Calculated properties

Formula	Space group	Case	Theory	Remark	Result	observed
TiV3Zn2C2	P3m1, #156	-	phonons alone in r2SCAN, at 300 K	-	electron λ_mfp (300 K, r2SCAN) 2.6 nm	-
Sc2GaSn3	I41/amd, #141	-	r²SCAN	-	formation energy from the elements -0.48 eV atom⁻¹	-
HgZnSn2Sb4	I-4, #82	-	r2SCAN+rVV10, harmonic	-	lowest zone-center optical phonon frequency from r2SCAN (imaginary modes shown as negative) 31 cm⁻¹; largest vibrational wavenumber at the Brillouin-zone centre (r2SCAN, LO shift omitted) 193 cm⁻¹; DFT (r2SCAN) frequency of the lowest-lying period-doubling lattice mode (imaginary taken as negative) 26 cm⁻¹; largest imaginary phonon frequency (r2SCAN, given as negative, 0 if none) 0 cm⁻¹; r²SCAN maximum phonon frequency ω_max 193 cm⁻¹; average phonon frequency (r2SCAN) 117 cm⁻¹	-
Ba3Ga2As4	Pnma	-	HSEsol, of the electrons alone, at long wavelengths	-	birefringence 0.171; optical refractive index 3.076	-
BiSb3Te3	R-3m, #166	-	r2SCAN+rVV10	-	mean atomic volume 32.9 A^3/atom	-
wolframite-type GaTaO4	P2/c	-	r2SCAN+U	-	shear modulus G 95 GPa; Young's modulus 250 GPa	-
alpha-MnMoO4-type CrVO4	C2/m	-	r2SCAN+U	without scattering by spins	κ_ph,a (300 K, r2SCAN+U BTE) 9.36 W m-1 K-1; b-axis κ_L at 300 K from the phonon BTE with r2SCAN+U 8.28 W m-1 K-1; c-axis lattice thermal conductivity at 300 K from the Boltzmann transport equation with r2SCAN+U 9.91 W m-1 K-1; lattice thermal conductivity along the most conductive direction at 300 K (BTE, r2SCAN+U) 10.34 W m-1 K-1; directionally averaged isotopically pure lattice thermal conductivity κ_lat at 300 K from the Boltzmann transport equation with r²SCAN+U 9.29 W m-1 K-1	-
hexagonal FeInO3	P63/mmc	(10-10) surface	r2SCAN+U	-	γ_surf 1.17 J/m²	-
ScRe2	Fd-3m, #227	-	r²SCAN	-	bulk modulus K 236 GPa	-
TaWN	P4/nmm	-	r2SCAN+rVV10	-	shear modulus G 196 GPa; Young's modulus 495 GPa	-
YFe2Si2	I4/mmm, #139	-	r2SCAN+rVV10	-	maximum local magnetic moment 2.59 μ_B; spontaneous magnetization 0.75 T; absolute spin polarisation at the Fermi level 13 %; ferromagnetic stabilization energy relative to the lowest competing magnetic order 37 meV per magnetic atom	-
melilite-type Sr2MgSi2O7	-	-	r²SCAN	-	mean atomic volume 13.8 A^3/atom	volume = 13.81 Å³/atom (293 K, diffraction)
Bi3AsTe6	R3m	-	HSE06	-	magnetic moment per atom 0.00 μ_B/atom	-
NdFe6Ga6	Immm, #71	-	r2SCAN+DMFT at 600 K with a fixed double counting	-	resistivity change with the assumed scattering rate scaled by 0.1 6 %; S²σ (paramagnetic, DMFT, T = 600 K) 0.1 μW/(cm K²); κ_e(600 K) from paramagnetic DMFT 9.7 W m-1 K-1	-
AsS2	P21, #4	-	r2SCAN+rVV10	-	theoretical Kane energy E_P of the lowest direct interband transition 0.58 eV; theoretical energy of the absorption threshold above the fundamental gap 0.28 eV	-
Ag2B2TeS3	C2, #5	-	TASK	-	theoretical energy difference ΔE_g between the smallest direct and fundamental band gaps in TASK 0.39 eV	-
YMoO3	Pnma	-	r2SCAN+U+rVV10	without scattering by spins	κ_ph,a (300 K, r2SCAN+U BTE) 2.46 W m-1 K-1; b-axis κ_L at 300 K from the phonon BTE with r2SCAN+U 2.24 W m-1 K-1; c-axis lattice thermal conductivity at 300 K from the Boltzmann transport equation with r2SCAN+U 1.88 W m-1 K-1; directionally averaged isotopically pure lattice thermal conductivity κ_lat at 300 K from the Boltzmann transport equation with r²SCAN+U 2.22 W m-1 K-1; lattice thermal conductivity along the most conductive direction at 300 K (BTE, r2SCAN+U) 2.46 W m-1 K-1	-
huntite CaMg3(CO3)4	-	-	r²SCAN	-	theoretical minimum direct band gap 5.70 eV	-
Ca2V2O7	P-1	(102) surface	r²SCAN	-	γ_surf 0.62 J/m²	-
Mg3TaRh4	Pmmm	-	r²SCAN	-	formation energy from the elements -0.63 eV atom⁻¹	-
Si3As4	P-43m, #215	-	r2SCAN+rVV10	-	bulk modulus K 68 GPa	-
Ti5Ir3	P4/mmm, #123	(110) surface plane	r²SCAN	-	work function 4.16 eV	-
Ta3AlC	Cmcm	-	r2SCAN+rVV10	-	formation energy from the elements -0.52 eV atom⁻¹	-
CdIn5S8	F-43m, #216	-	r²SCAN	-	bulk modulus K 66 GPa	-